First-principles data

TPSS gives NiPtFeMn (space group Pmmm) (remark: not the ground state; doubtful: it includes the strain energy of another functional's geometry) an E_f of -0.12 eV atom⁻¹. EAM (force field) predicts that WNi (space group R3̄m) (remark: without LO-TO splitting) has a highest Γ-point phonon frequency of 243 cm^-1. DFT (r2SCAN) gives Pb₂SiSe₄ (space group P2₁/c) (+1.5% biaxial strain parallel to (001)) a me* of 0.43 m_0. DFT (PBEsol) gives CsCl-type AgF (+2% biaxial strain parallel to (001)) a ΔE vs. the undeformed cell of 3.131 meV/atom, an average in-plane stress (tensile positive) of 2.290 GPa and a mean Fermi velocity ⟨vF⟩ of 1.900 10⁵ m/s. DFT (PBEsol) gives AlGa₂In₂As₅ (space group R3m) (under uniaxial strain of +1% in the [112̄0] direction, other dimensions fixed) an average nearest-neighbor distance of 2.492 Å, a shortest As–neighbor distance in the first coordination shell of 2.448 Å and a longest As–neighbour distance in the first coordination sphere of 2.642 Å. rVV10 predicts that molysite (FeCl₃) (space group R3̄) (uniaxial [112̄0] strain of +3%) (remark: not the ground state) has a maximum atom-resolved spin moment of 3.807 μB, a ΔE vs. the undeformed cell of 2.463 meV/atom and an applied uniaxial stress (σ > 0 for tension) of 1.108 GPa. In the lab, unstrained FeCl3 (R-3) shows an ordered moment of 4.3 μB (for Fe, 4.2 K). DFT (r2SCAN) gives zinc-blende CdTe (space group F-43m) (-1% biaxial strain in the (111) plane) an average volume per atom of 34.8 Å3/atom. When unstrained CdTe (F-43m) is measured, the volume is 34.01 Å³/atom (diffraction). DFT (PBEsol) predicts that ordered TiS₁.₇₅Se₀.₂₅ (space group R3m) has an average volume per atom of 18.8 Å3/atom. DFT (PBEsol) predicts that NaMgGa8 (space group C2/m) has a crystal density of 5.112 g cm⁻³, an average nearest-neighbor distance of 2.663 Å, a b of 4.214 Å, a lattice parameter c of 8.379 Å, a conventional unit cell angle β of 111.1 ° and an average Mg-site bond length (16 nearest neighbors) of 3.328 Å. PET-OMAD-S (machine-learned potential) gives LaH₂Cl (space group P6/mmm) a C11 of 78.79 GPa, a C12 of 36.17 GPa, a C13 of 9.37 GPa, a C33 of 171.4 GPa and a C44 of -1.15 GPa. DFT (PBE) predicts that antifluorite Na2Se (space group Fm-3m) (+1% uniaxial strain along [001]) has a static relative permittivity of 7.4. DFT (PBEsol) gives CrMoO₆ (space group Amm2) ((001)-plane biaxial strain: +3.6%, cell clamped out of plane) a hole eff. mass (directional harmonic avg.) of 1.666 m_0, a ΔE vs. the undeformed cell of 22.70 meV/atom and an average in-plane stress (tensile positive) of 7.345 GPa. optB88-vdW predicts that In2GaP3 (space group Imm2) has an average volume per atom of 24.7 Å3/atom. DFT (PBEsol) predicts that ScMg₄RbAs₄ (space group P2/m) (+2% biaxial strain parallel to (001)) has a cell parameter a of 7.198 Å, a b of 4.410 Å, a lattice parameter c of 7.545 Å, a crystal density of 3.656 g cm⁻³, an average nearest-neighbor distance of 2.705 Å and a shortest Rb–neighbor distance in the first coordination shell of 3.160 Å. DFT (PBEsol) gives Co₃Pt₃Nb₂ (space group P4̄m2) (at the lattice parameters of Nb₂Ru₃Co₃) a magnetization M of 0.08 Bohr magnetons per atom. DFT (PBEsol) gives In₂Sc₅N₇ (space group Immm) (Immm atomic arrangement with 48% mixed pairs) a theoretical Eg of 0.84 eV. DFT (PBEsol) predicts that Sn₂Fe₆Ti₃C (space group P3̄m1) has a density of states within about 0.4 eV of the Fermi energy of 0.600 states/eV per atom. MACE-MPA-0 (machine-learned potential) gives Pd₆PtCo₇ (space group P4/mmm) (remark: without LO-TO splitting) a highest Γ-point phonon frequency of 212 cm^-1. DFT (LDA) predicts that MoWGeSi₃ (space group P4mm) ((001)-plane biaxial strain: +2%, cell clamped out of plane) has a density of states within about 0.2 eV of the Fermi energy of 0.118 states/eV per atom, a ΔE vs. the undeformed cell of 17.28 meV/atom and an average in-plane stress (tensile positive) of 9.825 GPa. DFT (r2SCAN) gives MnSe (space group P6₃/mmc) (uniaxial [0001] strain of +0.5%) (remark: without LO-TO splitting) a highest Γ-point phonon frequency of 217 cm^-1. rev-vdW-DF2 gives SnGeSSe (space group Pm) (under +2.25% shear between [010] and [100]) a ΔE vs. the undeformed cell of 1.498 meV/atom and a stress in shear of 0.885 GPa. SevenNet-l3i5 (machine-learned potential) predicts that AlGa₂P₃ (space group P3m1) has an average volume per atom of 20.8 Å3/atom. SevenNet-l3i5 (machine-learned potential) gives Zn₂CdMgO₄ (space group Pm) (+0.8% biaxial strain parallel to (001)) a ΔE vs. the undeformed cell of 0.777 meV/atom and an average in-plane stress (tensile positive) of 1.163 GPa. Stillinger-Weber (force field) gives ordered Cd₀.₅Zn₀.₅Se (space group P3m1) an average volume per atom of 25.1 Å3/atom.